DFT results

Within DFT (r2SCAN), monoclinic Sr₈CuIn₂ (#12) is found to have an atomic volume of 40.0 Å^3/atom.
Within DFT (r2SCAN), tetragonal Sr₂Ag₄In₃Sn (#115) is found to have an atomic volume of 25.6 Å^3/atom.
tetragonal TaPt₉In₂ (#123) was studied in DFT (r2SCAN), where its atomic volume equals 16.0 Å^3/atom.
Within DFT (r2SCAN), Ca3SiO (Pnma) is found to have an atomic volume of 20.8 Å^3/atom. In the lab, Ca3SiO (Pnma) shows a volume of 20.98 Å³/atom (diffraction).
TiCoZn2 (Pmmn) was studied in DFT (r2SCAN), where its atomic volume equals 13.3 Å^3/atom.
Within DFT (r2SCAN), monoclinic SrCu₂ (#12) is found to have an atomic volume of 21.5 Å^3/atom.
tetragonal MnFeSi₂ (#123) was studied in DFT (r2SCAN), where its atomic volume equals 10.4 Å^3/atom.
orthorhombic ScMgSn (#62) was studied in DFT (r2SCAN), where its atomic volume equals 22.9 Å^3/atom.
Rb2K2OI2 (I4/mmm) was studied in r2SCAN+rVV10, where its atomic volume equals 35.9 Å^3/atom.
Within DFT (r2SCAN), trigonal Sc₂Rh₃In (#164) is found to have an atomic volume of 16.4 Å^3/atom.
Within DFT (r2SCAN), tetragonal CaY₂Rh₂ (#127) is found to have an atomic volume of 22.9 Å^3/atom.
Ca2Au3Bi (P6/mmm) was studied in DFT (r2SCAN), where its atomic volume equals 24.1 Å^3/atom.
Within DFT (r2SCAN), BaLuCuSe2S (Cmcm) is found to have an atomic volume of 24.0 Å^3/atom.
Within DFT (r2SCAN), Y6Ga2Bi (Immm) is found to have an atomic volume of 28.0 Å^3/atom.
tetragonal SrLa₂Ag₃ (#123) was studied in DFT (r2SCAN), where its atomic volume equals 28.4 Å^3/atom.
Within DFT (r2SCAN), monoclinic Y₂Co₃Si₅ (#15) is found to have an atomic volume of 14.6 Å^3/atom.
Within r2SCAN+rVV10, monoclinic CaSb₃Se₆ (#11) is found to have an atomic volume of 27.1 Å^3/atom.
Within DFT (r2SCAN), monoclinic RhSnTe (#14) is found to have an atomic volume of 22.6 Å^3/atom.
tetragonal Mg₃₀ZnFeO₃₂ (#123) was studied in r2SCAN+U, where its atomic volume equals 9.3 Å^3/atom.
orthorhombic YSc₅Zn₆ (#71) was studied in DFT (r2SCAN), where its atomic volume equals 19.2 Å^3/atom.
Within DFT (r2SCAN), monoclinic Fr₃Rb₂IO₆ (#12) is found to have an atomic volume of 22.2 Å^3/atom.
orthorhombic NaCuHg₂F₈ (#65) was studied in DFT (r2SCAN), where its atomic volume equals 14.4 Å^3/atom.
monoclinic HgB₂F₆ (#15) was studied in r2SCAN+rVV10, where its atomic volume equals 16.9 Å^3/atom.
Within DFT (r2SCAN), tetragonal Li₄TaO₅ (#87) is found to have an atomic volume of 9.0 Å^3/atom.